Simulation summary

HfZr3N4 in C2/m, No. 12, -3% uniaxial strain along [100]; WC; electronic density of states near the Fermi level (within about 0.2 eV): 0.314 states/eV per atom
GeSc2SeTe3 in Imm2, No. 44; r2SCAN meta-GGA; theoretical density: 5.280 g/cm3; mean NN distance: 2.793 angstrom; unit-cell edge length a: 5.773 angstrom; b-axis length: 5.817 angstrom; c: 11.69 angstrom; mean first-shell distance ⟨R⟩ for the Sc site: 2.878 angstrom
LiC in Immm, No. 71, +1.5% uniaxial strain along [001]; DFT (PBE); unit-cell edge length a: 3.620 angstrom; b-axis length: 4.840 angstrom; c: 5.466 angstrom; theoretical density: 1.314 g/cm3; mean NN distance: 1.736 angstrom; minimum first-shell coordination distance d_min of Li: 2.213 angstrom; vs observed: LiC (Immm): a = 3.652, b = 4.831, c = 5.434 Å (diffraction, on the paper's own axes); unstrained LiC (orthorhombic, Immm): density = 1.3 g/cm³
CdZnS2 in R3m, No. 160; rSCAN (remark: doubtful: it includes the strain energy of another functional's geometry); relative energy E_rel (reference: P3m1 structure): -0.49 meV/atom
ZrNbCN in R3m, No. 160; MS2; electronic density of states near the Fermi level (within about 0.2 eV): 0.322 states/eV per atom; ⟨v_F⟩: 6.877 10⁵ m/s
Ga3PAs2 in Imm2, No. 44; GFN1-xTB (tight binding); cell volume per atom: 23.5 A^3/atom
Zn2PH in P-6m2, No. 187; r2SCAN meta-GGA; electronic density of states near the Fermi level (within about 0.2 eV): 0.032 states/eV per atom
ScGaAl2O6 in R3, No. 146, +1.2% biaxial strain in the (10-10) plane; DFT-LDA; CBM effective mass: 0.46 m_e
HgSn2ZnO4 in P4/nmm; rVV10; theoretical density: 7.126 g/cm3; mean NN distance: 2.169 angstrom; unit-cell edge length a: 3.924 angstrom; c: 17.17 angstrom; average distance from the Hg site to its 4 nearest neighbors: 2.366 angstrom
hexagonal FeGe in P6/mmm, No. 191, spins alternating (0001) planes; WC; electronic density of states near the Fermi level (within about 0.4 eV): 0.769 states/eV per atom; maximum site-projected spin moment: 1.378 μB; vs observed: FeGe (hexagonal, P6/mmm): ordered moment = 1.67 μB (for Fe, 4.2 K)
Ga3AlP4 in Cm, No. 8, +1% biaxial strain in the (010) plane; r2SCAN meta-GGA (remark: doubtful); CBM effective mass: 0.33 m_e
Sr2ZrNbO6 in P4/mmm, at 8 GPa; revPBE; electronic density of states near the Fermi level (within about 0.2 eV): 0.215 states/eV per atom
Cu; DFT-LDA; cell volume per atom: 10.9 A^3/atom; vs observed: volume = 11.49 Å³/atom (180 K, diffraction)
ScCu2PS2 in I4/mmm, No. 139, on the lattice of YCu2PS2; DFT (PBEsol); mean NN distance: 2.462 angstrom; average distance from the Sc site to its 6 nearest neighbors: 2.712 angstrom
Co2ZrSi2 in I4/mmm, No. 139, -2% biaxial strain in the (110) plane; r2SCAN meta-GGA; cell volume per atom: 12.9 A^3/atom
EuCo9P4 in I4/mcm, No. 140; PBE+U; maximum site-projected spin moment: 6.680 μB
Cd3Bi2S2Cl8 in C2/m; PBE+D3(BJ); calculated direct band gap: 2.787 eV
W3MoO12 in P4, No. 75, -2% uniaxial strain along [001]; SevenNet-0 (machine-learned potential); cell volume per atom: 14.3 A^3/atom
Li3Au in Fm-3m, No. 225; DFT (PBEsol) (remark: doubtful); cell volume per atom: 15.0 A^3/atom; vs observed: volume = 15.64 Å³/atom (diffraction)
InCuO in C2/c, No. 15; r2SCAN meta-GGA; electronic density of states near the Fermi level (within about 0.4 eV): 0.173 states/eV per atom
Ga6Se5S in Cm, No. 8; DFT-LDA (remark: doubtful: it includes the strain energy of another functional's geometry); ΔH_f: -0.57 eV per atom
SnGeC2 in Cm; optB88-vdW; harmonic mean of the directional hole effective masses: 0.372 m_e
ZnGeO3 in C2/m; DFT (PBE); theoretical density: 5.639 g/cm3; mean NN distance: 1.874 angstrom; unit-cell edge length a: 12.51 angstrom; b-axis length: 3.036 angstrom; c: 5.978 angstrom; cell angle beta (conventional cell): 105.3 °
K2YAgBr6 in Fm-3m, No. 225; DFT (PBEsol); calculated direct band gap: 3.506 eV
Pb7Si in P3m1, No. 156; r2SCAN+D3(BJ); electronic density of states near the Fermi level (within about 0.2 eV): 0.308 states/eV per atom
Fe3Al in Fm-3m, No. 225; MACE-MPA-0 (machine-learned potential); ΔH_f: -0.20 eV per atom; vs observed: formation enthalpy = -78 kJ/mol (assessed experimental data)
CdCu3SnSiO8 in R3m, No. 160, -1% biaxial strain in the (0001) plane; DFT (PBEsol); unit-cell edge length a: 5.714 angstrom; c: 16.52 angstrom; theoretical density: 6.163 g/cm3; mean NN distance: 1.859 angstrom; minimum first-shell coordination distance d_min of Cu: 1.935 angstrom; maximum distance from Cu to its first-shell neighbors: 2.279 angstrom
Hf4S7Se in P3m1, No. 156, -2.25% biaxial strain in the (0001) plane; MACE-MPA-0+D3(BJ) (machine-learned potential); cell volume per atom: 21.1 A^3/atom
TaMo2 in I4/mmm; DFT (PBEsol); theoretical density: 12.89 g/cm3; mean NN distance: 2.729 angstrom; unit-cell edge length a: 3.170 angstrom; c: 9.558 angstrom; average distance from the Ta site to its 8 nearest neighbors: 2.771 angstrom
HFeO2 in C2/c; r2SCAN meta-GGA; magnetization M: 0.00 Bohr magnetons per atom
HfSnO4 in P-4m2, No. 115; DFT (PBEsol) (remark: doubtful: it includes the strain energy of another functional's geometry); ΔH_f: -2.63 eV per atom
antiperovskite Fe3ZnC; PW91; electronic density of states near the Fermi level (within about 0.2 eV): 0.686 states/eV per atom; spin polarization near E_F: -68.35 %; maximum site-projected spin moment: 1.395 μB